| compound | symmetry | system | functional | result | expt. |
|---|---|---|---|---|---|
| RbGaPH | P6_3mc | - | DFT-PBEsol | hole mass (harmonic mean over directions) 0.876 m_e | - |
| SrCa3Rh4Sn4 | I4mm | - | DFT-r2SCAN | density of states within about 0.4 eV of the Fermi level 0.639 states/eV per atom; highest zone-centre vibration of the computed cell 203.1 cm⁻¹; energy of mixing from SrRhSn and CaRhSn in the P4/nmm structure 4.932 meV/atom | - |
| antifluorite disodium selenide | - | - | DFT-PBEsol | volume 25.8 Å³/atom | volume 26.31 Å³/atom (diffraction) |
| Cu3Ir4Sn2 intermetallic | P-3m1 | - | MACE-MPA-0 (machine-learned potential) | lowest optical phonon at the zone centre (negative if imaginary) 47.28 cm⁻¹ | - |
| Cd2La3In | P4/mmm | - | DFT-PBEsol | resistivity times mean free path, ρλ (along c) 18.11 10⁻¹⁶ Ω m²; Poisson's ratio (Hill average) 0.358 | - |
| L12 TiPd3 | Pm-3m | -0.75% biaxial strain in the (111) plane | DFT-r2SCAN | lowest optical phonon at the zone centre (negative if imaginary) 137.7 cm⁻¹ | - |
| osmium aluminum oxide (OsAlO4) | P2_1/c | - | DFT-PBEsol | volume 9.8 Å³/atom | - |
| copper tin oxide (Cu2SnO2) | C2/c | - | DFT-r2SCAN | mean distance from the Sn site to its 4 nearest neighbours 2.239 Å | - |
| MgHgSeTe | Cm | - | DFT-HSE06 | volume 31.1 Å³/atom | - |
| strontium gallium niobium oxide (Sr2GaNbO6) | I4/m | - | MS1 | volume 12.4 Å³/atom | - |
| strontium calcium oxide (Sr3CaO4) | Pm-3m | - | rSCAN | volume 16.4 Å³/atom | - |
| Ag4SiGeS6 | Cm | - | PET-MAD-S 1.6 (machine-learned potential) | bulk modulus 53 GPa | - |